Simulation summary

Within r²SCAN+SOC, V$_3$PtB$_4$ [Pmmm] is found to have a volume of 9 A^3/atom. SrTiPt$_2$ [Cmmm] was studied in DFT (PBEsol), where its volume equals 19 A^3/atom. Within DFT (r2SCAN), Mg2HgZnTe3S [Cm] is found to have a volume of 30 A^3/atom. F [P6$_3$/m] (at 1 GPa) was studied in CHGNet 0.3.0+D3(BJ) (machine-learned potential) (remark: doubtful: it relaxed to a cell whose proportions differ from the given one's by over 8%), where its volume equals 12 A^3/atom. In the lab, CuBr (F-43m) shows a volume of 23.09 Å³/atom (diffraction). Within MS0, gamma-CuBr [F-43m] is found to have a volume of 22 A^3/atom. Within MACE-MPA-0 (machine-learned potential), Rb$_2$FeBr$_4$ [I4/mmm] (remark: not the ground state) is found to have a volume of 35 A^3/atom. Within PET-MAD-S 1.6 (machine-learned potential), V$_4$Nb [R-3m] is found to have a volume of 15 A^3/atom. Cd$_2$Pb$_2$P$_3$Sb [C2] was studied in r²SCAN+rVV10, where its volume equals 29 A^3/atom.